Computed values

At the r²SCAN+rVV10 level, a (0 1 0)-oriented MgZnSe2 surface (space group Pna21, no. 33) (8.2 Å film) shows a CBM depth below vacuum of 3.30 eV. According to PBEsol, MnPd4Cu2Ni2 (space group Imm2, no. 44) has a maximum local spin moment of 3.470 Bohr magnetons and a mixing energy relative to MnPd4Cu4 and MnPd4Ni4 in the I4/mmm structure of 10.59 meV atom⁻¹. At the LDA level, a selenium-for-nickel substitution (Se_Ni) (site 2 of 2) in trilayer nickelate La438 (1 in 6) shows an electronic density of states near the Fermi level (within about 0.4 eV) of 0.357 states/eV per atom, a net spin magnetization integrated over the cell of 1.899 Bohr magnetons and a maximum local spin moment of 0.445 Bohr magnetons. According to MS1, a neutral sulfur-on-tin antisite (S_Sn) in a sheet of HfSnSSe3 (24-atom cell) (remark: doubtful) has a CBM depth below vacuum of 5.21 eV. According to r²SCAN, a gallium-for-ruthenium substitution (Ga_Ru) in Ru2B3 (space group P63/mmc, no. 194) (6.25% Ga) has a lattice constant a of 2.913 Å, a unit-cell edge length c of 12.81 Å, a mean dopant-site bond length (CN = 7) of 2.267 Å and a change in average atomic volume of 0.599 %. According to PBEsol, a neutral H interstitial in CaAg2IrF8 (space group P2/m) (36-atom cell, from the pure elements) (remark: doubtful) has a formation enthalpy of 0.84 eV. According to PBEsol, a (0 1 0)-oriented CoNiCu4 surface (space group Cm, no. 8) (6.1 Å film) has an avg. NN distance rNN of 2.384 Å, a z_max − z_min of the slab's atomic positions of 4.858 Å and a separation of the closest pair of atoms of 2.256 Å. In experiments on PdSe2 (Pbca), the volume is 21.20 Å³/atom (diffraction). According to MACE-MPA-0 (machine-learned potential), palladium diselenide (space group Pa-3, no. 205) has a mean atomic volume of 20.4 Å³ per atom. According to PBEsol, a (11-20)-oriented Cr3N surface (space group P6322, no. 182) (11.5 Å film) has an electronic density of states near the Fermi level (within about 0.2 eV) of 0.999 states/eV per atom. At the HSE06 level, SnSi8C (space group Cm, no. 8) shows a formation enthalpy of 0.22 eV/atom. At the PBEsol level, NaAu3Co4O8 (space group Imm2, no. 44) (remark: doubtful: the cell and its end members may not have kept one structure) shows a mixing energy relative to AuCoO2 and NaCoO2 in the P63/mmc structure of 46.65 meV atom⁻¹. At the PBEsol level, Ga2SeS4 (space group I4/m, no. 87) shows a formation enthalpy of -0.46 eV/atom. At the r²SCAN level, a two-dimensional structure of Pb2SSe (remark: doubtful) shows a CBM depth below vacuum of 2.68 eV. At the vdW-DF2 level, N substituting for O (site 1 of 4) in HfVO4 (space group C2/m) (1 in 24) shows a net spin magnetization integrated over the cell of 5 Bohr magnetons and a maximum local spin moment of 0.942 Bohr magnetons. According to r²SCAN0, a neutral nitrogen self-interstitial (N_i) in BaLaNO (space group Pmc21, no. 26) (32-atom cell) has a calculated largest energy gap near the Fermi level of 2.305 eV, a calculated HOMO-LUMO gap of 2.305 eV, a net spin magnetization integrated over the cell of 1 Bohr magnetons and a maximum local spin moment of 0.210 Bohr magnetons. According to r²SCAN, a selenium-for-boron substitution (Se_B) in Sc3TlB (space group R-3m, no. 166) (1 in 7) has a lattice constant a of 6.667 Å, a unit-cell edge length c of 8.164 Å, a mean dopant-site bond length (CN = 6) of 2.545 Å and a change in average atomic volume of 2.596 %.